Within HSE, Ag2PuCl6 (space group No. 12) is found to have a calculated band gap E_g of 1.99 eV.
Mg2Y2Rh4SnSi3 (space group No. 1) was studied in HSE, where its DOS within ~0.4 eV of E_F equals 0.347 states/eV per atom.
Within DFT-LDA, La2FeNiO6 (space group R-3) (remark: doubtful: it includes the strain energy of another functional's geometry) is found to have a formation energy per atom of -2.65 eV per atom.
Within r2SCAN-L, SrSnSe3 (space group No. 221) is found to have a volume per atom of 29.5 Å^3/atom.
Within MVS, CoAg3Sn4 (space group No. 164) is found to have a calculated band gap E_g of 0.00 eV.
Within HSE, In4Sn4BiSb3 (space group Cm) is found to have a DOS within ~0.4 eV of E_F of 0.344 states/eV per atom.
Within r²SCAN, 15R-ZnS (+4.5% equibiaxial strain in (0001)) is found to have a volume per atom of 20.8 Å^3/atom. Measurements on unstrained ZnS (15-layer polytype, R3m) find a volume of 19.85 Å³/atom (diffraction).
Within GGA-PBEsol, AgCd2InSe4 (space group No. 121) is found to have a stiffness matrix element C44 of 21.32 GPa, a ν (Hill average) of 0.372, a polycrystalline longitudinal sound velocity of 3.571 km/s, a polycrystalline transverse sound velocity of 1.612 km/s and a θ_D^el of 178.7 K.
Within GGA-PBEsol, Ba2ZnAsBi (space group No. 36) is found to have a formation energy per atom of -0.80 eV per atom.
Nb2Fe3Sn2 (space group No. 160) was studied in PET-OMat-S (machine-learned potential), where its lowest q = 0 optical phonon frequency ν_opt (minus sign if imaginary) equals 120.1 1/cm.
LaZnSb (space group No. 194) was studied in PET-MAD-S 1.6 (machine-learned potential) (remark: doubtful: it relaxed to a cell whose proportions differ from the given one's by over 8%), where its formation energy per atom equals -0.86 eV per atom.
Within MACE-MPA-0 (machine-learned potential), InMn2Rh3 (space group No. 123) (uniaxial strain ε = +0.8% along [001]) is found to have a volume per atom of 15.1 Å^3/atom.
TiZnPt10P2 (space group No. 139) was studied in r²SCAN, where its formation energy per atom equals -0.63 eV per atom.
FePd6Ni2 (space group No. 69) was studied in r²SCAN, where its calculated band gap E_g equals 0.00 eV.
Sc2TaN3O (space group Immm) was studied in HSE, where its calculated lowest direct band-gap energy E_dir equals 1.128 eV and its orientationally averaged effective hole mass (harmonic average) equals 0.597 mₑ.
B19 VPt (space group Pmma) was studied in PET-OMat-S (machine-learned potential), where its volume per atom equals 14.3 Å^3/atom. In the lab, VPt (P4/mmm) shows a volume of 14.08 Å³/atom (diffraction).